Compound & Symmetry & System & Functional & Remark & Result & measured \\
\hline
Cd5Zn3SSe7 & R3m & -1.2% biaxial strain in the (0001) plane & DFT (PBEsol) & - & unit cell dimension a 4.099 angstrom; unit cell dimension c 82.95 angstrom; volumetric mass density 5.543 g/cc; mean distance to the closest neighbouring atom 2.513 angstrom; shortest Cd nearest-neighbour distance 2.507 angstrom; distance from cadmium to the furthest atom in its first coordination sphere 2.632 angstrom & - \\
NiAs-type MnSb & P63/mmc & - & DFT (PBE) & - & unit cell dimension a 4.076 angstrom; unit cell dimension c 5.585 angstrom; volumetric mass density 7.302 g/cc; mean distance to the closest neighbouring atom 2.736 angstrom & a = 4.12, c = 5.784 Å (NiAs type), density 6.9 g/cm³ (hexagonal, 298 K) \\
PbSiSb2 & R3m & - & rev-vdW-DF2 & - & unit cell dimension a 4.159 angstrom; unit cell dimension c 28.11 angstrom; volumetric mass density 5.664 g/cc; mean distance to the closest neighbouring atom 2.700 angstrom & - \\
MoWS3Se & P3m1 & +0.8% isotropic strain within the (0001) plane & PBE+D3(BJ) & - & unit cell dimension a 3.208 angstrom; unit cell dimension c 12.22 angstrom; volumetric mass density 6.938 g/cc; mean distance to the closest neighbouring atom 2.431 angstrom; shortest Se nearest-neighbour distance 2.531 angstrom; distance from selenium to the furthest atom in its first coordination sphere 2.531 angstrom & - \\
AgCrP2Se6 & C2 & - & rev-vdW-DF2 & - & unit cell dimension a 6.332 angstrom; lattice constant b 10.97 angstrom; unit cell dimension c 6.970 angstrom; volumetric mass density 4.981 g/cc; mean distance to the closest neighbouring atom 2.327 angstrom; conventional unit-cell parameter β 106.7 degrees & - \\
Ir2RuTiO8 & Cmm2 & - & DFT (PBE) & - & unit cell dimension a 6.454 angstrom; lattice constant b 6.494 angstrom; unit cell dimension c 6.223 angstrom; volumetric mass density 8.421 g/cc; mean distance to the closest neighbouring atom 1.975 angstrom; shortest O nearest-neighbour distance 1.966 angstrom & - \\
HfGeSi2O8 & Pmmm & at 20 gigapascals & DFT (r2SCAN) & - & unit cell dimension a 2.814 angstrom; lattice constant b 6.141 angstrom; unit cell dimension c 6.150 angstrom; volumetric mass density 6.802 g/cc; mean distance to the closest neighbouring atom 1.798 angstrom; shortest O nearest-neighbour distance 1.745 angstrom & - \\
Ti2NiS2Se2 & Cm & uniaxially strained by -1% along [100] & DFT (PBEsol) & - & unit cell dimension a 12.69 angstrom; lattice constant b 3.427 angstrom; unit cell dimension c 5.910 angstrom; volumetric mass density 5.462 g/cc; mean distance to the closest neighbouring atom 2.384 angstrom; shortest S nearest-neighbour distance 2.281 angstrom & - \\
NiCoTe2 & P-3m1 & at 10 gigapascals & DFT (PBE) & - & unit cell dimension a 3.876 angstrom; unit cell dimension c 5.142 angstrom; volumetric mass density 9.255 g/cc; mean distance to the closest neighbouring atom 2.560 angstrom; shortest Ni nearest-neighbour distance 2.571 angstrom; distance from nickel to the furthest atom in its first coordination sphere 2.606 angstrom & - \\
SiCO4 & P21 & +1.6% isotropic strain within the (010) plane & DFT (r2SCAN) & - & unit cell dimension a 4.427 angstrom; lattice constant b 7.429 angstrom; unit cell dimension c 4.553 angstrom; volumetric mass density 2.641 g/cc; mean distance to the closest neighbouring atom 1.415 angstrom; shortest C nearest-neighbour distance 1.364 angstrom & - \\
Zn3Cd2S4Se & R3m & at 1 gigapascals & DFT (r2SCAN) & - & unit cell dimension a 3.954 angstrom; unit cell dimension c 49.06 angstrom; volumetric mass density 4.710 g/cc; mean distance to the closest neighbouring atom 2.395 angstrom; shortest Cd nearest-neighbour distance 2.492 angstrom; distance from cadmium to the furthest atom in its first coordination sphere 2.524 angstrom & - \\
PbAu2Ca2 & P4/mbm & uniaxially strained by +1% along [110] & DFT (r2SCAN) & - & unit cell dimension a 8.049 angstrom; unit cell dimension c 3.880 angstrom; volumetric mass density 9.002 g/cc; mean distance to the closest neighbouring atom 2.965 angstrom; shortest Au nearest-neighbour distance 2.794 angstrom; distance from gold to the furthest atom in its first coordination sphere 3.201 angstrom & unstrained PbAu2Ca2 (P4/mbm): a = 8.038, c = 3.825 Å (293 K, diffraction) \\
BaPbZr2O6 & Pmm2 & -2% biaxial strain in the (001) plane & DFT (PBEsol) & - & unit cell dimension a 4.082 angstrom; lattice constant b 8.158 angstrom; unit cell dimension c 4.288 angstrom; volumetric mass density 7.246 g/cc; mean distance to the closest neighbouring atom 2.153 angstrom; shortest Ba nearest-neighbour distance 2.793 angstrom & - \\
MoSeTe & P-6m2 & +2% isotropic strain within the (0001) plane & rev-vdW-DF2 & - & unit cell dimension a 3.486 angstrom; unit cell dimension c 26.78 angstrom; volumetric mass density 7.130 g/cc; mean distance to the closest neighbouring atom 2.639 angstrom; shortest Te nearest-neighbour distance 2.722 angstrom; distance from tellurium to the furthest atom in its first coordination sphere 2.731 angstrom & - \\
monoclinic barium bismuthate & C2/m & - & DFT (r2SCAN) & - & unit cell dimension a 10.64 angstrom; lattice constant b 6.150 angstrom; unit cell dimension c 6.207 angstrom; volumetric mass density 7.903 g/cc; mean distance to the closest neighbouring atom 2.259 angstrom; conventional unit-cell parameter β 125.3 degrees & a = 6.182, b = 6.136, c = 8.663 Å (monoclinic distorted perovskite, ceramic, 300 K, X-ray powder diffraction, on the paper's own axes); BaBiO3 (orthorhombic): density 7.88 g/cm³ \\
Mg2BaSb2 & P-3m1 & - & DFT (PBE) & - & unit cell dimension a 4.820 angstrom; unit cell dimension c 8.214 angstrom; volumetric mass density 4.315 g/cc; mean distance to the closest neighbouring atom 3.046 angstrom & a = 4.77, c = 8.1 Å (diffraction), density 4.47 g/cm³ (Al2CaSi2 type, X-ray density) \\
chalcopyrite zinc silicon arsenide & - & - & DFT (PBEsol) & - & unit cell dimension a 5.594 angstrom; unit cell dimension c 10.93 angstrom; volumetric mass density 4.725 g/cc; mean distance to the closest neighbouring atom 2.387 angstrom & a = 5.61, c = 10.88 Å, density 4.7 g/cm³ (chalcopyrite) \\
SiGeO4 & F-43m & - & DFT (PBE) & doubtful & unit cell dimension a 7.779 angstrom & - \\
WMoN2 & P-3m1 & +0.5% uniaxial strain along [0001] & DFT (PBEsol) & - & unit cell dimension a 2.826 angstrom; unit cell dimension c 5.730 angstrom; volumetric mass density 12.89 g/cc; mean distance to the closest neighbouring atom 2.169 angstrom; shortest W nearest-neighbour distance 2.167 angstrom; distance from tungsten to the furthest atom in its first coordination sphere 2.167 angstrom & - \\
Nb2Ta2ZrN5 & R-3m & - & DFT (PBEsol) & - & unit cell dimension a 3.124 angstrom; unit cell dimension c 38.09 angstrom; volumetric mass density 10.97 g/cc; mean distance to the closest neighbouring atom 2.192 angstrom & - \\
WCr3O12 & Pm & +3.6% biaxial strain in the (001) plane & rev-vdW-DF2 & - & unit cell dimension a 4.189 angstrom; lattice constant b 3.649 angstrom; unit cell dimension c 12.87 angstrom; volumetric mass density 4.489 g/cc; mean distance to the closest neighbouring atom 1.697 angstrom; shortest Cr nearest-neighbour distance 1.576 angstrom & - \\
LiAlBr4 & Cmmm & - & PBE+D3(BJ) & - & unit cell dimension a 8.381 angstrom; lattice constant b 9.358 angstrom; unit cell dimension c 3.753 angstrom; volumetric mass density 3.989 g/cc; mean distance to the closest neighbouring atom 2.507 angstrom & - \\
Li4Cl3Br & R-3m & at 4 GPa & DFT (PBE) & - & unit cell dimension a 3.586 angstrom; unit cell dimension c 35.06 angstrom; volumetric mass density 2.731 g/cc; mean distance to the closest neighbouring atom 2.522 angstrom; shortest Li nearest-neighbour distance 2.508 angstrom; distance from lithium to the furthest atom in its first coordination sphere 2.610 angstrom & - \\
Sn6Re6Lu & P6/mmm & +1.2% isotropic strain within the (0001) plane & DFT (PBEsol) & - & unit cell dimension a 5.529 angstrom; unit cell dimension c 9.192 angstrom; volumetric mass density 13.68 g/cc; mean distance to the closest neighbouring atom 2.825 angstrom; shortest Lu nearest-neighbour distance 3.147 angstrom; distance from lutetium to the furthest atom in its first coordination sphere 3.577 angstrom & - \\